Calculated properties

We ran r2SCAN on AgCaSrF5 [Pmmn, orthorhombic] and found that its magnetization M is 0.0 Bohr magnetons per atom. We ran r2SCAN on BaAlBO3F2 [P63/m, hexagonal] and found that its average volume per atom is 12 Å3/atom. As measured, it has a volume of 12.12 Å³/atom (diffraction).